How well do first-principles methods describe C18H16O4S2 (P-1)?

Volume
- measured: 10.18 Å³/atom (293 K, diffraction)
- calculated, r²SCAN+rVV10: 9.29 Å³/atom